| formula | space group | system | functional | remark | calculated band gap Eg [eV] | lab value |
|---|---|---|---|---|---|---|
| monoclinic ordered Hf0.5Zr0.5MoO4 | P2/m, monoclinic | - | HSE06 | - | 2.86 | - |
| KLaSn2O6 | P4/mmm | - | HSE06@PBE | - | 3.18 | - |
| SnSi5 | P3m1 | - | PBE | doubtful: the gap is so narrow that the bands may be crossed or inverted | 0.09 | - |
| trigonal Cd5HgS2Se4 | P3m1, trigonal | - | PBE+D3 | - | 0.40 | - |
| hexagonal TiMoS4 | P-6m2, hexagonal | - | GFN1-xTB (tight binding) | doubtful: it relaxed to a cell whose proportions differ from the given one's by over 8% | 0.09 | - |
| orthorhombic Pb3CdSeTe3 | Amm2, orthorhombic | [010], [100] shear strain component = +2.4% | PBEsol | - | 0.33 | - |
| rhombohedral MoSTe | R3m, rhombohedral | - | LDA | - | 0.26 | - |
| CdGeSb2Se5 | P3m1 | +1% biaxial strain in the (0001) plane, other dimensions held | HSE06@PBE | doubtful: the step to a band edge, which was taken from another method's bands, may not hold here | 0.56 | - |
| orthorhombic Ca2MgPdCd | Imm2, orthorhombic | in the Ca2MgPdZn lattice | PBEsol | - | 0.00 | - |
| orthorhombic ordered Hf0.5Zr0.5O2 | Pmmn, orthorhombic | ε_biax = -1% in the (001) plane | HSE06@PBE | - | 6.31 | - |
| MoSi2-type AlAu2 | I4/mmm, tetragonal | in the MnAu2 lattice | revPBE | - | 0.00 | unstrained AlAu2 (phase not stated): band gap 0 eV (metallic, no gap) |
| orthorhombic MoCrO6 | Amm2, orthorhombic | ε_biax = +1.5% in the (001) plane | HSE06 | - | 2.72 | - |
| tetragonal Fe9PtPd2 | P4/mmm, tetragonal | ε_biax = +0.5% in the (001) plane | PBEsol | - | 0.00 | - |
| tetragonal CsPbClBr2 | P4/mmm, tetragonal | pressurized to 0.5 GPa | LDA | - | 1.57 | CsPbClBr2 (alloy, Pnma) at ambient pressure: band gap 2.59 eV |
| cubic MgPt | P213, cubic | - | PBE | - | 0.00 | - |
| Sn2Ge5Si | P3m1 | -1.6% biaxial strain in the (0001) plane | PBE0 | - | 0.00 | - |